First-principles data

## FeLaO$_6$Sc$_2$ (R3)
GGA-PBE results
total magnetic moment per atom: 0.5 μB per atom

## Ti4CoNiCu2 (P4mm), +3.6% biaxial strain in the (110) plane
GGA-PBE results
total magnetic moment per atom: 0.1 μB per atom

## Co$_8$Hf$_6$Ni$_8$P$_7$ (Fm$\bar{3}$m)
GGA-PBE results
total magnetic moment per atom: 0.0 μB per atom

## MnGeS2 (Pmmm)
DFT-LDA results
total magnetic moment per atom: 0.0 μB per atom

## CoMo (Pm$\bar{3}$m)
revTPSS results
total magnetic moment per atom: 1.1 μB per atom

## InCr3O4Cl4, sheet, +0.75% biaxial strain in its plane
GGA-PBEsol results
total magnetic moment per atom: 0.8 μB per atom

## MnFeNi6 (Cmmm)
r²SCAN results
total magnetic moment per atom: 1.4 μB per atom

## Pd$_3$V (Fmmm)
GGA-PBE results
total magnetic moment per atom: 0.0 μB per atom

## tetranickel nitride (Pm$\bar{3}$m), +1% biaxial (110) strain at constant perpendicular cell length
GGA-PBE results
total magnetic moment per atom: 0.4 μB per atom

## MnFeNi2 (Pmmm), on the lattice of MnFePt2
optB86b-vdW results
total magnetic moment per atom: 0.0 μB per atom

## L12 Fe$_3$Pd
WC results
total magnetic moment per atom: 2.1 μB per atom

## Co$_3$GaNb$_2$ (P6$_3$/mmc)
GGA-PBE results
total magnetic moment per atom: 0.0 μB per atom

## RhCoAl2 (P4/mmm)
r2SCAN+rVV10 results
total magnetic moment per atom: 0.1 μB per atom

## H4CoO2Cl2 (C2/m)
PBE+U results
total magnetic moment per atom: 0.3 μB per atom
lab value: saturation moment per atom = 0.3333 μB (in a saturating field, 4 K, magnetization)

## CsCl-type CdNd, +2% biaxial (110) strain at constant perpendicular cell length
LAK results
total magnetic moment per atom: 2.0 μB per atom

## Co$_3$Fe$_4$O$_{12}$Y (Im$\bar{3}$)
r²SCAN results
total magnetic moment per atom: 0.2 μB per atom

## MnFe3 (P4/mmm), +2% biaxial strain in the (110) plane
DFT-LDA results
total magnetic moment per atom: 1.8 μB per atom

## CoMgO$_2$ (R$\bar{3}$m), under 8 GPa
GGA-PBEsol results
total magnetic moment per atom: 0.8 μB per atom

## Cr$_3$CsO$_9$Ta (Pmn2$_1$)
r²SCAN results
total magnetic moment per atom: 0.4 μB per atom

## AgCo (P3m1)
optB88-vdW results
total magnetic moment per atom: 0.8 μB per atom

## CoCu (C2/m), +1.6% uniaxial deformation along [100]
GGA-PBE results
total magnetic moment per atom: 0.8 μB per atom

## AuCo$_3$ (Pm$\bar{3}$m), +4.5% uniaxial deformation along [111]
optB88-vdW results
total magnetic moment per atom: 1.2 μB per atom

## rutile chromium dioxide, -1.6% isotropic strain within the (110) plane
GGA-PBEsol results
total magnetic moment per atom: 0.7 μB per atom
lab value: unstrained CrO2 (P42/mnm): saturation moment per atom = 0.677 μB

## ZrVN2 (Imm2)
GGA-PBE results
total magnetic moment per atom: 0.2 μB per atom